Simulation summary

| Crystal | Symmetry | Case | Method | Remark | Result | measured |
|---|---|---|---|---|---|---|
| CdNaAs | P4/nmm, no. 129 | type: half-Heusler | derived from the RPA on a second structure type (on r2SCAN's orbitals) | - | absolute RPA energy difference from the half-Heusler form 29 meV per atom | - |
| Li5AsO | Pnma | - | r²SCAN | - | formation energy -1.29 eV/atom | - |
| Ge<sub>2</sub>Sb<sub>2</sub>Te<sub>2</sub>Se<sub>3</sub> | P3m1, no. 156 | - | vdW-DF3-opt2 | - | theoretical band gap 0.24 eV | Ge2Sb2Te2Se3 (alloy, R-3m): band gap 0.7 eV (film, FTIR reflectance and ellipsometry) |
| GaFeCo<sub>2</sub> | Cmcm, no. 63 | - | revTPSS | - | formation energy -0.26 eV/atom | GaFeCo2 (Fm-3m): formation enthalpy -0.2674 eV/atom (powder, 298 K, high-temperature direct synthesis calorimetry) |
| MnGeS<sub>3</sub> | P-4, no. 81 | - | r2SCAN+rVV10 | - | density 3.30 g/cm³; energy above competing phases 16 meV/atom; cohesive energy 4.03 eV/atom | - |
| CuMnFeO3 | P21/m | (10-1) surface | r²SCAN | - | ionization potential 4.28 eV | - |
| Ir<sub>2</sub>BiO<sub>7</sub> | Imm2, no. 44 | - | r2SCAN+rVV10 | the magnetic order is undecided | largest atomic moment 0.14 μB; magnetisation 0.05 T; size of the spin polarisation at Fermi level 36 %; lead of parallel spins over the best other order 1 meV per magnetic atom | - |
| MnNaGe | P4/nmm, no. 129 | - | r²SCAN | - | bulk modulus 34 GPa | - |
| TlRuV<sub>6</sub> | Pm-3, no. 200 | - | r²SCAN | - | magnetic moment 0.00 μB/atom | - |
| Pd<sub>2</sub>Mg | Pnma, no. 62 | - | r²SCAN | - | formation energy -0.59 eV/atom | - |
| Au<sub>2</sub>BaGe (211) surface | I-42d, no. 122 | - | r2SCAN+rVV10 | perhaps lowered by a distortion | surface energy 0.40 J/m2 | - |
| Mn<sub>9</sub>Te<sub>2</sub>Cl<sub>16</sub> | Pnnm, no. 58 | - | r2SCAN+rVV10 | - | theoretical band gap 0.86 eV | - |
| LaSnTaO6 | Pc | - | r2SCAN+rVV10 | - | density 7.52 g/cm³; energy above competing phases 38 meV/atom; cohesive energy 6.67 eV/atom | - |
| CrTaTi | P4/nmm, no. 129 | - | r²SCAN | - | largest atomic moment 2.00 μB; magnetisation 0.00 T; size of the spin polarisation at Fermi level 0.00 %; lead of parallel spins over the best other order -117 meV per magnetic atom | - |
| Cr<sub>2</sub>GeTe<sub>3</sub> | P2<sub>1</sub>/m, no. 11 | - | r2SCAN+rVV10 | - | volume 24.6 Å³/atom | - |
| HgC6As | P3 | - | r2SCAN+rVV10 | - | volume 12.9 Å³/atom | - |